{"compound": "Na3Cl2I", "space_group": "P-3m1", "system": "+2.4% biaxial strain in the (0001) plane", "method": "LDA", "calculated lowest direct bandgap [eV]": 2.938}
{"compound": "TiSSe", "system": "two-dimensional structure", "method": "PBE", "calculated lowest direct bandgap [eV]": 0.936}
{"compound": "Ge₂Si₅C₅", "space_group": "P3m1", "system": "under 1 GPa", "method": "PET-OMat-S (machine-learned potential)", "mean atomic volume [Å³/atom]": 12.6}
{"compound": "tetragonal WO₃", "space_group": "P4/nmm", "method": "PET-OMat-S (machine-learned potential)", "remark": "doubtful; without LO-TO splitting", "ω_max(Γ) [1/cm]": 983}
{"compound": "B2 YZn", "system": "(111) plane strained biaxially by +2%, remaining dimensions unchanged", "method": "PBEsol", "minimum optical phonon frequency ω_min at the Γ point (imaginary modes negative) [1/cm]": 132.1}
{"compound": "MoP", "space_group": "P6̄m2", "system": "ε_biax = -1.2% in the (0001) plane", "method": "SevenNet-l3i5 (machine-learned potential)", "remark": "without LO-TO splitting", "ω_max(Γ) [1/cm]": 371, "experimental value": "unstrained MoP (P-6m2): highest zone-centre phonon 409 cm⁻¹ (single crystal, Raman at room temperature)"}
{"compound": "GeCrTe3", "system": "sheet, +3.6% biaxial strain in its plane", "method": "TPSS", "IP [eV]": 5.37}
{"compound": "Si₃C", "space_group": "P4̄m2", "method": "GFN1-xTB (tight binding)", "remark": "without LO-TO splitting", "ω_max(Γ) [1/cm]": 525}